DFT results

| formula | space group | case | theory | remark | result | experimental value |
|---|---|---|---|---|---|---|
| BaCaAu2Ag2 | P-3m1 | - | SevenNet-l3i5 (machine-learned potential) | - | elastic constant C44 9.99 GPa; Poisson's ratio (Hill average) 0.368; longitudinal speed of sound in a polycrystal 2.839 km/s; transverse speed of sound in a polycrystal 1.298 km/s; elastic Debye temperature 145.8 K | - |
| Hg3Cd5S8 | R3m | - | PBEsol | - | lowest optical phonon at the zone centre (negative if imaginary) 16.28 cm⁻¹; mean lattice thermal conductivity at 300 K 2.383 W/(m K); lattice thermal conductivity across the c axis at 300 K 2.683 W/(m K); lattice thermal conductivity along the c axis at 300 K 1.782 W/(m K); mean lattice thermal conductivity at 300 K with a single isotope of each element 2.423 W/(m K) | - |
| Ta2W3Ti2 | R-3m | - | BEEF-vdW | - | energy of formation 0.0 eV/atom | - |
| La3Ge | I4/mmm | - | PBEsol | without LO-TO splitting | top optical phonon 116 cm-1 | - |
| O3-NaTiO2 | R-3m | - | LDA | - | density of states within about 0.4 eV of the Fermi level 0.499 states/eV per atom | - |
| TiPtCu | P-6m2 | - | HSE06 | - | calculated band gap 0.0 eV | - |
| Ra2AsI | R-3m | [11-20] axis strained uniaxially by -1% | r2SCAN+D3(BJ) | - | calculated band gap 1.5 eV | - |
| Cu2SbAsS8 | C2 | - | r2SCAN+D3(BJ)-ATM+SOC | - | energy of formation -0.1 eV/atom | - |
| CdSnPAs | I2_12_12_1 | (100) in-plane biaxial strain of -1% | r²SCAN | - | volume 27 Å³/atom | - |
| Al5P2AsSb2 | R3m | - | r2SCANh | - | calculated band gap 1.1 eV | - |
| α-Ta | - | - | GW (G0W0@PBEsol) | - | density of states within about 0.4 eV of the Fermi level 1.350 states/eV per atom | - |
| Cu2CdSiSe3Te | Cm | - | PET-OMat-S (machine-learned potential) | - | energy of formation -0.3 eV/atom | - |
| FeCu4S4 | I-42m | - | rVV10+SOC | - | net moment 0.4 μB/atom | - |
| LuHAt2 | P6_3/mmc | 4 GPa | HSE06+D3 | - | lowest optical phonon at the zone centre (negative if imaginary) 19.27 cm⁻¹ | - |
| ZrPtSe2Te2 | P3m1 | [11-20] axis strained uniaxially by -0.75% | TASK | - | density of states within about 0.2 eV of the Fermi level 0.108 states/eV per atom | - |
| V4CrNi | P4/mmm | - | PBEsol | - | density of states within about 0.2 eV of the Fermi level 1.238 states/eV per atom; shear modulus (Hill average) 54.87 GPa; Young's modulus (Hill average) 151.9 GPa; elastic constant C11 315.9 GPa; elastic constant C12 186.6 GPa; elastic constant C13 164.1 GPa | - |
| PdAu5 | Cmmm | - | EAM (force field) | - | lowest optical phonon at the zone centre (negative if imaginary) 69.95 cm⁻¹ | - |
| MAX-phase Ta2GaC | - | - | r²SCAN | - | density of states within about 0.2 eV of the Fermi level 0.356 states/eV per atom | - |
| CaRuPtSi2 | I-4m2 | - | HSE06 | without LO-TO splitting | top optical phonon 435 cm-1 | - |
| Fe5W3 | R32 | - | PET-OMat-S (machine-learned potential) | - | lowest optical phonon at the zone centre (negative if imaginary) 91.32 cm⁻¹ | - |
| Mg2SnGeO6 | R3 | - | LDA | - | calculated band gap 3.2 eV | - |
| rock-salt PbS | - | (111) in-plane biaxial strain of -2% | r²SCAN | without LO-TO splitting | top optical phonon 69 cm-1 | unstrained PbS (Fm-3m): highest zone-centre phonon 65.04 cm⁻¹ (300 K, zone-centre TO phonon) |
| TiIrCu | Cmcm | in the unit cell of TiCoCu | SevenNet-l3i5 (machine-learned potential) | - | lowest optical phonon at the zone centre (negative if imaginary) 56.07 cm⁻¹ | - |
| Pt2Pb3Se2Te3 | R3m | - | SG4 | - | calculated band gap 0.0 eV | - |
| SrNiRuGe2 | I-4m2 | (001) in-plane biaxial strain of +3% | r2SCAN+rVV10 | - | density of states within about 0.2 eV of the Fermi level 0.492 states/eV per atom; energy relative to the unstrained cell 18.00 meV/atom; mean in-plane stress, positive in tension 4.737 GPa | - |
| InSb3STe2Se3 | Cm | - | optB88-vdW | doubtful: it includes the strain energy of another functional's geometry | energy of mixing from InSb3STe5 and InSb3SSe5 in the Cm structure -3.749 meV/atom | - |
| Ag2HgZrS2TeSe | P1 | - | PBEsol | doubtful | hole mass (harmonic mean over directions) 0.636 m_e | - |
| Zn2Sn3O8 | C2/m | - | r²SCAN | - | static permittivity 12 | - |
| SnVS3Se | P3m1 | - | LAK | - | largest spin moment on one atom 1.333 μB | - |
| Mg4LaCd | P4/mmm | - | r2SCAN-L | - | calculated band gap 0.0 eV | - |
| Ti4C2AsSe | P-6m2 | - | AM05 | doubtful: it includes the strain energy of another functional's geometry | energy of formation -1.1 eV/atom | - |
| LiC2S2 | C2/m | - | HSE06 | - | lowest optical phonon at the zone centre (negative if imaginary) 52.36 cm⁻¹ | - |